Computed values

NiPt$_{2}$Fe (P$\bar{6}$m2)
functional: revPBE
remark: doubtful: it includes the strain energy of another functional's geometry
formation energy from the elements: -0.1 eV atom⁻¹

NiPdCoFe (Pmmm)
functional: PET-OMat-S (machine-learned potential)
formation energy from the elements: 0.0 eV atom⁻¹

Hf$_{2}$SrBaO$_{6}$ (Fm$\bar{3}$m)
functional: DFT (PBEsol)
formation energy from the elements: -3.5 eV atom⁻¹

ordered Si$_{0.5}$Sn$_{0.5}$ (Cm)
functional: DFT-LDA
remark: doubtful: it includes the strain energy of another functional's geometry
formation energy from the elements: 0.1 eV atom⁻¹

Al$_{2}$Ga$_{2}$AuCo (R$\bar{3}$m)
functional: DFT (PBE)
formation energy from the elements: -0.3 eV atom⁻¹

AlB$_{3}$N$_{2}$Sb$_{2}$ (Pmm2)
functional: rev-vdW-DF2
formation energy from the elements: 0.3 eV atom⁻¹

ordered GeS$_{0.2}$Te$_{0.8}$ (I4/mmm)
functional: DFT (PBE)
formation energy from the elements: -0.1 eV atom⁻¹

SiTi (I$\bar{4}$m2)
functional: DFT-LDA
remark: doubtful: it includes the strain energy of another functional's geometry
formation energy from the elements: -0.4 eV atom⁻¹
experimental value: SiTi (Pnma): formation enthalpy -143 kJ/mol (mass spectrometry)